DFT results

r²SCAN predicts that Pt has a c44 of 71.77 GPa, a Voigt-Reuss-Hill Poisson ratio ν_VRH of 0.398, a polycrystalline P-wave velocity of 4.038 km s⁻¹, a transverse elastic wave velocity in the polycrystal of 1.663 km s⁻¹ and a θD from elastic constants of 225.1 K. In experiments on Pt (Fm-3m), the C44 is 76.5 GPa (single crystal, 300 K), the Poisson's ratio is 0.38 (fcc, commercial purity), the longitudinal speed of sound is 3.96 km/s (298 K), the transverse speed of sound is 1.67 km/s (polycrystal, 293 K) and the Debye temperature is 240 K (compiled low-temperature limit).